Cd₃Hg₂S₃Se₂ [R3m] / Stillinger-Weber (force field) (remark: without LO-TO splitting) / ω_max(Γ): 368 cm⁻¹
Ga₄PN₃ [P4̄3m] / DFT (PBE) (remark: without LO-TO splitting) / ω_max(Γ): 532 cm⁻¹
Cd₄SSeTe₂ [Pm], under biaxial strain of -3% in the (001) plane / PET-OMat-S (machine-learned potential) (remark: without LO-TO splitting) / ω_max(Γ): 253 cm⁻¹
Zr₂Cr₂WRe [C2/m] / SevenNet-l3i5 (machine-learned potential) (remark: without LO-TO splitting) / ω_max(Γ): 307 cm⁻¹
CsCdI₂Br [Pmmm], -1.2% uniaxial strain parallel to [010] / PET-MAD-S 1.6 (machine-learned potential) (remark: without LO-TO splitting) / ω_max(Γ): 166 cm⁻¹
CdCu₃S₃Se [Amm2] / PET-MAD-S 1.6 (machine-learned potential) (remark: without LO-TO splitting) / ω_max(Γ): 315 cm⁻¹
InGaAs₂ [P3m1] / DFT (PBE) (remark: without LO-TO splitting) / ω_max(Γ): 233 cm⁻¹
Sm₂TiAlO₆ [R3̄] / SevenNet-0 (machine-learned potential) (remark: without LO-TO splitting) / ω_max(Γ): 671 cm⁻¹
rock-salt chromium mononitride / PET-OMat-S (machine-learned potential) (remark: not the ground state; without LO-TO splitting) / ω_max(Γ): 187 cm⁻¹; vs expt.: CrN (Fm-3m): highest zone-centre phonon = 403 cm⁻¹ (film, 300 K, far-infrared ellipsometry)
InGaSe₂, free-standing 2D crystal / r2SCAN meta-GGA (remark: without LO-TO splitting) / ω_max(Γ): 269 cm⁻¹
SnO, sheet, +1% biaxial strain in its plane / SevenNet-0 (machine-learned potential) (remark: without LO-TO splitting) / ω_max(Γ): 390 cm⁻¹
Co₂OS [P6̄m2], at a pressure of 10 GPa / BLYP (remark: without LO-TO splitting) / ω_max(Γ): 407 cm⁻¹